First-principles data

formula & space group & case & functional & remark & result & experimental value \\
\hline
Mn2P & P-62m & - & DFT (PBE) & - & magnetic moment per atom 1.12 Bohr magnetons per atom & - \\
Fe2S3O12 & #148 & (0001) plane strained biaxially by -2% & DFT (PBEsol) & - & strain perpendicular to the (0001) plane 1.728 % & - \\
ordered Ti0.5Zr0.5N & #187 & - & DFT (PBEsol) & - & electronic DOS in a window of about ±0.2 eV centered on the Fermi energy 0.272 states/eV per atom; mean Fermi speed 4.300 10⁵ m/s & - \\
MoSeTe & #187 & - & PBE+D3(BJ) & - & C13 14.92 GPa; C33 68.94 GPa; C44 26.57 GPa; Hill-averaged Poisson ratio 0.191 & - \\
ordered W0.75Mo0.25Ge0.25Si1.75 & #8 & (001) plane strained biaxially by +2.4% & DFT (r2SCAN) & - & maximum distance from Ge to its first-shell neighbors 2.728 Å; strain perpendicular to the (001) plane -0.990 % & - \\
ScLiSe2 & #74 & - & SevenNet-l3i5+D3(BJ) (machine-learned potential) & - & arithmetic mean of the Voigt and Reuss shear moduli 35.15 GPa; Hill-averaged Young's modulus 88.53 GPa; frequency of the highest optical mode at Γ in the computed cell 274.8 1/cm; Hill-averaged Poisson ratio 0.259; longitudinal wave velocity of the polycrystalline aggregate 4.939 km/s; transverse elastic wave velocity in the polycrystal 2.816 km/s & - \\
ordered In0.5Ga0.5P0.5Sb0.5 & #156 & (0001) plane strained biaxially by -2.4% & PET-OMat-S (machine-learned potential) & - & lowest zone-center optical phonon frequency (negative if imaginary) 39.82 1/cm & - \\
CdCoB2 & #38 & - & DFT (PBEsol) & - & cell length a 2.942 Å; b 2.729 Å; c-axis lattice parameter 10.66 Å; density ρ 7.488 g/cm3; average nearest-neighbor distance 2.014 Å; shortest Cd–neighbor distance in the first coordination shell 2.660 Å & - \\
Co4C2AsCl & #187 & under an applied pressure of 8 GPa & DFT (r2SCAN) & - & cell length a 2.974 Å; c-axis lattice parameter 10.82 Å; density ρ 7.412 g/cm3; average nearest-neighbor distance 2.068 Å; shortest C–neighbor distance in the first coordination shell 1.894 Å; maximum distance from C to its first-shell neighbors 1.995 Å & - \\
ordered Ge0.375Si0.625 & #35 & under uniaxial strain of -1.6% in the [010] direction & GFN1-xTB (tight binding) & - & strain energy 2.074 meV/atom; uniaxial stress (+ tensile, − compressive) -1.819 GPa & - \\
HfCo2 & Fd-3m & at 3 GPa & DFT (r2SCAN) & without LO-TO splitting & top zone-centre optical mode 335 1/cm & - \\
Pt2Co3 & #12 & - & MACE-MPA-0 (machine-learned potential) & without LO-TO splitting & top zone-centre optical mode 210 1/cm & - \\
ordered Sn0.5Ge0.5O2 & #65 & under uniaxial strain of +0.75% in the [010] direction & DFT (PBE) & - & maximum distance from O to its first-shell neighbors 2.125 Å; average transverse strain -0.054 % & - \\
CdLiH2 & #123 & - & DFT (r2SCAN) & - & density ρ 4.250 g/cm3; average nearest-neighbor distance 2.094 Å; cell length a 3.921 Å; c-axis lattice parameter 3.085 Å; ⟨dNN⟩ (Cd site, 4-fold coordination) 1.960 Å & - \\
carbon (C) & #227 & +3% (001) biaxial strain, out-of-plane dimension fixed & GFN1-xTB (tight binding) & - & strain energy 39.12 meV/atom; mean biaxial stress (tension positive) 35.37 GPa & - \\
ordered MoS0.5SeTe0.5 & #156 & under an applied pressure of 4 GPa & DFT-LDA & - & theoretical energy gap 0.20 eV & - \\
tantalum(IV) oxide (TaO2) & #225 & under an applied pressure of 6 GPa & LAK & - & volume per atom 10.4 Å³ per atom & TaO2 (I41/a) at ambient pressure: volume = 11.31 Å³/atom (diffraction) \\
H3AlO3 & #19 & - & PBE0@PBE & - & theoretical minimum direct band gap 8.382 eV & - \\
ordered Ga0.5Al1.5O3 & #146 & under uniaxial strain of +4.5% in the [0001] direction & PET-OMAD-S (machine-learned potential) & - & strain energy 19.56 meV/atom; uniaxial stress (+ tensile, − compressive) 15.88 GPa & - \\
InAg4 & #187 & (0001) plane strained biaxially by +1.2% & DFT (PBEsol) & doubtful & electronic DOS in a window of about ±0.2 eV centered on the Fermi energy 0.253 states/eV per atom & - \\
ordered InSe0.5S0.5 & #160 & strained +2.25% in shear between [1-100] and [0001] & PBE+D3(BJ) & - & strain energy 0.481 meV/atom; shearing stress 0.259 GPa & - \\
AlBNAs & #160 & (0001) plane strained biaxially by -0.75% & DFT (r2SCAN) & - & volume per atom 12.2 Å³ per atom & - \\
Al2CuNi & #123 & (001) plane strained biaxially by +3% & DFT (PBE) & - & cell length a 3.016 Å; c-axis lattice parameter 5.690 Å; density ρ 5.655 g/cm3; average nearest-neighbor distance 2.547 Å; shortest Al–neighbor distance in the first coordination shell 2.531 Å; maximum distance from Al to its first-shell neighbors 3.016 Å & - \\
yttrium orthoniobate (YNbO4) & #115 & - & r²SCAN+D3(BJ)-ATM & - & volume per atom 11.4 Å³ per atom & YNbO4 (C2/c): volume = 12.36 Å³/atom (diffraction) \\